Computed values

formula, space group, theory, volume [Å³ per atom], measured
AgNCO, P21/m, SevenNet-l3i5+D3(BJ) (machine-learned potential), 14, volume = 14.89 Å³/atom (diffraction)
Hf1 N4 Nb2 Zr1, "P3m1, trigonal", r2SCAN+D3(BJ)-ATM, 11, -
cadmium(II) sulfide (CdS), "Pmmn, orthorhombic", r2SCAN meta-GGA, 28, CdS (F-43m): volume = 24.81 Å³/atom (diffraction)
C5 Nb2 Ta2, "Cm, monoclinic", DFT (PBEsol), 12, -